- LiS (space group P63/mmc), +4.5% biaxial strain in the (0001) plane, other dimensions held: DFT (PBEsol) theoretical band gap 1.22 eV
- MgCu2SiSSe3 (space group Cm), +1.6% biaxial strain in the (001) plane: HSE06 hybrid DFT theoretical band gap 2.15 eV
- ordered PbGe0.25Si1.75 (space group P3m1), under 2 GPa pressure: HSE06 hybrid DFT theoretical band gap 0.00 eV
- C8H20Cu2I2N4S4 (space group P-1), at 2 GPa: r2SCAN+D4+SOC theoretical band gap 2.13 eV
- AgCu3Se2 (space group C2/m): HISS theoretical band gap 0.00 eV
- Hf3NbO8 (space group Cmmm), -1% [001] uniaxial strain: PBEsol+DMFT theoretical band gap 0.56 eV
- GaAl2P3 (space group P3m1), -1.6% uniaxial strain along [0001]: WC theoretical band gap 1.33 eV
- Co3Cu (space group P-6m2): DFT-LDA theoretical band gap 0.00 eV
- Cl9Cs4I3Pb4 (space group Pm): HSE06 hybrid DFT theoretical band gap 3.49 eV
- O7TaY3 (space group Cmcm), [001], [100] shear strain component = +2.25%: HSE12s theoretical band gap 5.33 eV
- CaO6Pd2Sr (space group Amm2), -0.8% [010] uniaxial strain: PBEsol+DMFT theoretical band gap 1.52 eV
- CaO8P2Si (space group C2/c), -3.6% [001] uniaxial strain: mBJ theoretical band gap 7.99 eV
- Na2Se3Si (space group P21/c), at the lattice parameters of Ag2SiSe3: HSE06 hybrid DFT theoretical band gap 3.24 eV
- stannite-type CZTS: DFT-LDA theoretical band gap 0.15 eV
- BaHfP2 (space group P4/nmm): HSEsol theoretical band gap 0.00 eV
- BiFeO4 (space group I41md): DFT (PBEsol) theoretical band gap 0.00 eV
- Mn3Sn (space group P63/mmc), under 2 GPa pressure: r2SCAN meta-GGA theoretical band gap 0.00 eV
- Cu2GeSe3 (space group Cc), -0.5% uniaxial strain along [100]: HSE06 hybrid DFT theoretical band gap 0.45 eV [experimental value: unstrained Cu2GeSe3 (Cc): band gap 0.81 eV (300 K, optical absorption edge)]
- ordered AlP0.25As0.75 (space group Amm2): HSE06 hybrid DFT theoretical band gap 2.07 eV
- C4H4GaI3N2 (space group P-1), under 4 GPa pressure: r2SCAN-L theoretical band gap 2.09 eV
- AuEu6Pt2 (space group P-31m): DFT (PBEsol) theoretical band gap 0.00 eV
- zinc aluminate spinel (space group Fd-3m), [001], [110] shear strain component = +4.5%: HSE06 hybrid DFT theoretical band gap 5.73 eV
- cadmium selenide (CdSe) (space group Fm-3m), [110], [001] shear strain component = +5.4%: HSE06 hybrid DFT (remark: doubtful) theoretical band gap 0.26 eV [experimental value: unstrained CdSe (α, P63mc): band gap 1.74 eV (298 K)]
- chalcopyrite zinc tin antimonide: HSE06 hybrid DFT theoretical band gap 0.50 eV [experimental value: band gap 0.4 eV]